First-principles data

Calculations on SiC [Cm, No. 8] with DFT (r2SCAN) yield a volume of 10.7 A^3/atom. Experimentally, SiC (R3m) has a volume of 10.35 Å³/atom (diffraction).
Calculations on BaSrZr2Se6 [P-6m2] with PBE+rVV10L yield a calculated energy gap of 0.00 eV.
Calculations on C5HfN8 [I-4] with DFT (LDA) yield a calculated energy gap of 1.05 eV.
With DFT-PBEsol, we obtain for NaYSe2 [R-3m, No. 166] (using the NaYS2 cell parameters) a calculated minimum direct energy gap of 2.421 eV.
With DFT (r2SCAN), we obtain for CaZrMn2Co2 [Imm2] (+2% biaxial strain in the (001) plane) (remark: doubtful: it relaxed to a cell whose proportions differ from the given one's by over 8%) a density of states within about 0.2 eV of the Fermi energy of 0.624 states/eV per atom, a spin polarization around the Fermi energy of -47.67 %, a maximum local spin moment of 3.495 μB, a strain energy per atom of 5.212 meV atom⁻¹ and a direction-averaged in-plane stress σ_ip (positive for tension) of 2.349 GPa.
With DFT-PBE, we obtain for Mn6PtNiN2 [P4/mmm, No. 123] a volume of 10.6 A^3/atom.
Calculations on Bi4P2Te5Se [P3m1, No. 156] (+2% equibiaxial strain in (10-10)) with r2SCAN+D3(BJ) yield a calculated energy gap of 0.00 eV.
With MACE-MPA-0 (machine-learned potential), we obtain for rock-salt PbTe [Fm-3m, No. 225] (+1.2% [001] uniaxial strain) a volume of 35.7 A^3/atom. Measurements on unstrained PbTe (Fm-3m) find a volume of 33.36 Å³/atom (120 K, diffraction).
With DFT (r2SCAN), we obtain for WMo3N4 [P63mc] (at 7.5 GPa) a calculated energy gap of 0.00 eV.
Calculations on ZrSiC2 [P3m1] (-0.8% biaxial strain in the (0001) plane) with DFT (r2SCAN) (remark: doubtful) yield a mean electronic dielectric constant ε_∞ of 12.96 and a directionally averaged long-wavelength refractive index of 3.600.
Calculations on W2Mo2SeS7 [Cm, No. 8] (+3% equibiaxial strain in (100)) with PBE+D3(BJ) yield a volume of 18.5 A^3/atom.
With DFT-PBEsol, we obtain for ordered IrAl0.25Ga0.75 [Im-3m, No. 229] an enthalpy of formation of -0.53 eV atom⁻¹.
Calculations on MgSO4 [Cmcm, No. 63] (+1.8% shear, axes [010] and [100]) with DFT-PBE yield an effective mass of electrons of 0.50 m₀.
Calculations on NiAl [R-3m, No. 166] with DFT-PBE yield a density of states within about 0.2 eV of the Fermi energy of 0.378 states/eV per atom and an avg. Fermi velocity v_F of 6.555 10⁵ m/s.
With GFN1-xTB (tight binding), we obtain for Al6P5N [P31m, No. 157] (remark: without LO-TO splitting) a top zone-centre optical mode of 419 cm⁻¹.
With DFT-PBE, we obtain for La2FeAlO6 [R-3, No. 148] (remark: not the ground state) a lattice constant a of 5.537 angstrom, a lattice parameter c of 13.37 angstrom, a density ρ of 6.410 g/cm3 and a mean nearest-neighbour distance of 2.036 angstrom.